Zn3CdHgSeTe4 (Pm), +3% uniaxial strain along [010]
functional: SevenNet-l3i5 (machine-learned potential)
E_strained − E_unstrained: 3.455 meV per atom
stress along the uniaxial loading direction (positive for tension): 1.194 GPa

Cu3BiTe4 (I-42m, #121)
functional: MACE-MPA-0 (machine-learned potential)
remark: without LO-TO splitting
maximum zone-center phonon frequency (no LO-TO splitting): 162 cm^-1

RbSrRhF6 (F-43m, #216)
functional: LDA
formation energy: -2.97 eV/atom

Co2Pt2Ni3Al7 (P4/mmm, #123)
functional: HSE06
formation energy: -0.74 eV/atom

Na2PtC6N6 (P-31m, #162)
functional: r²SCAN
V/N: 16.8 A^3/atom

WIr2Co (Amm2)
functional: HSE12s
net magnetic moment μ: 0.60 μ_B/atom

RuGaCl6 (R-3, #148), -1.5% biaxial strain in the (0001) plane
functional: PBEsol+DMFT
largest long-lived d-shell local moment in the paramagnetic state: 0.893 μB
maximum short-time (τ = 0) d-shell moment: 1.459 μB

GdYIn2Al4 (P4/mmm, #123)
functional: HSE12s
V/N: 21.1 A^3/atom

LaTlS2 (R-3m, #166)
functional: MACE-MPA-0 (machine-learned potential)
remark: without LO-TO splitting
maximum zone-center phonon frequency (no LO-TO splitting): 235 cm^-1

C2H7N3O2 (P-1), at 1 GPa
functional: HSE06+D3
V/N: 7.5 A^3/atom
measured: C2H7N3O2 (P-1) at ambient pressure: volume 7.98 Å³/atom (293 K, diffraction)

BaNiF6 (R-3m, #166), +4.5% biaxial strain in the (0001) plane, other dimensions held
functional: AM05
remark: doubtful
hole eff. mass (directional harmonic avg.): 6.356 m_e

La2ZrN2Se2 (I4/mmm, #139)
functional: GGA-PBEsol
remark: without LO-TO splitting
maximum zone-center phonon frequency (no LO-TO splitting): 540 cm^-1

Be3ZnSTe3 (R3m, #160)
functional: GGA-PBEsol
Hill shear modulus: 38.48 GPa
polycrystalline Young's modulus (Hill): 96.09 GPa
c11: 120.3 GPa
c12: 36.55 GPa
c13: 33.02 GPa

Mg2Y3Al (P-3m1, #164)
functional: r²SCAN
c33: 125.6 GPa
c44: 30.02 GPa
isotropic Poisson ratio (VRH): 0.226
longitudinal acoustic velocity (polycrystalline average): 5.191 km/s
isotropic aggregate VS: 3.089 km/s
ΘD (elastic): 343.9 K

SnH2F2 (C2/c)
functional: GW (G0W0 from r2SCAN)
calculated band gap: 8.26 eV

GaSF (Amm2, #38)
functional: SevenNet-l3i5+D3(BJ) (machine-learned potential)
remark: doubtful: it relaxed to a cell whose proportions differ from the given one's by over 8%
formation energy: -1.36 eV/atom

Mn2N (P-31m, #162), spins up-up-down
functional: r²SCAN
remark: doubtful
E − E(FM start): -138.5 meV per Mn atom

K3Rb3H4F2 (C2, #5)
functional: HSE06
electron effective mass m*: 0.62 m_e

VGaO3 (P6_3/mmc, #194)
functional: LDA
DOS near EF (about ±0.2 eV): 0.942 states/eV per atom
spin polarisation in the vicinity of the Fermi level: 99.98 %
maximum site-projected spin moment: 1.574 μB

YPdAl5 (P4/mmm, #123), -1% uniaxial strain along [100]
functional: HSE06
V/N: 18.1 A^3/atom

LaPd2Al2 (P4/nmm), +0.5% biaxial strain in the (001) plane
functional: HSE06
V/N: 19.8 A^3/atom

C8H7NO2 (P2_1, #4)
functional: r2SCAN+D3(BJ)
V/N: 9.4 A^3/atom
measured: volume 9.86 Å³/atom (110 K, diffraction)

MoPtGa (Cmmm, #65), +1% uniaxial strain along [100]
functional: HSE06
remark: doubtful: it relaxed to a cell whose proportions differ from the given one's by over 8%
DOS near EF (about ±0.2 eV): 0.266 states/eV per atom
E_strained − E_unstrained: 0.216 meV per atom
stress along the uniaxial loading direction (positive for tension): 0.395 GPa

BaIn6Sn2 (P4/mmm, #123)
functional: GGA-PBEsol
remark: without LO-TO splitting
maximum zone-center phonon frequency (no LO-TO splitting): 145 cm^-1

RbCuFeTe2 (I-4m2, #119)
functional: MACE-MPA-0 (machine-learned potential)
remark: not the ground state
V/N: 28.4 A^3/atom

Ti2CoAl5 (P4/mmm, #123), at 3 GPa
functional: PET-OMat-S (machine-learned potential)
V/N: 14.5 A^3/atom

Ag9Cu (Pmmm, #47)
functional: PET-MAD-S 1.6 (machine-learned potential)
remark: without LO-TO splitting
maximum zone-center phonon frequency (no LO-TO splitting): 166 cm^-1

InAl2C (P6_3/mmc, #194)
functional: AM05
calculated band gap: 0.00 eV

SrAuAg (C2/m, #12)
functional: LDA
formation energy: -0.52 eV/atom

Li2YScS4 (P2/m)
functional: LDA
V/N: 17.9 A^3/atom

LaMnPtGe2 (I-4m2, #119), -2% biaxial strain in the (001) plane
functional: HSE06
net magnetic moment μ: 0.00 μ_B/atom

NbRu5CuAl5 (I-4m2, #119)
functional: GGA-PBEsol
DOS near EF (about ±0.4 eV): 0.391 states/eV per atom
Hill shear modulus: 106.8 GPa
polycrystalline Young's modulus (Hill): 274.1 GPa
c11: 365.1 GPa
c12: 121.7 GPa
c13: 147.8 GPa